compound; space group; system; functional; result; expt.
stishovite (SiO2); -; under 8 GPa; DFT-PBEsol; "elastic tensor component C13 207.7 GPa; elastic tensor component C33 759.4 GPa; elastic tensor component C44 255.5 GPa; ν_H 0.228; v_L (polycrystal) 12.00 km s⁻¹; polycrystalline transverse sound velocity 7.121 km s⁻¹"; "SiO2 (P42/mnm) at ambient pressure: C33 = 762 GPa (single crystal, Brillouin scattering); SiO2 (stishovite (rutile structure), P42/mnm) at ambient pressure: C13 = 203 GPa (298 K); SiO2 (stishovite, P42/mnm) at ambient pressure: C44 = 258 GPa (Brillouin scattering), Poisson's ratio = 0.217, longitudinal speed of sound = 11.92 km/s (300 K), transverse speed of sound = 7.36 km/s (298 K, isotropic average from elastic moduli)"
YInN2; R-3m; -; DFT-PBEsol; "elastic tensor component C13 92.99 GPa; elastic tensor component C33 316.3 GPa; elastic tensor component C44 87.55 GPa; ν_H 0.258; v_L (polycrystal) 6.511 km s⁻¹; polycrystalline transverse sound velocity 3.718 km s⁻¹"; -
Ti2CO; No. 166; -; DFT (r2SCAN); "elastic tensor component C13 138.3 GPa; elastic tensor component C33 424.8 GPa; elastic tensor component C44 144.8 GPa; unscreened plasma energy averaged over polarisation directions 5.718 eV; in-plane Drude plasma frequency 6.600 eV; c-axis Drude plasma frequency 3.314 eV"; -
ZnCS3; No. 167; -; DFT-PBEsol; "elastic tensor component C13 40.52 GPa; elastic tensor component C33 78.13 GPa; elastic tensor component C44 19.21 GPa; ν_H 0.319; v_L (polycrystal) 5.445 km s⁻¹; polycrystalline transverse sound velocity 2.809 km s⁻¹"; -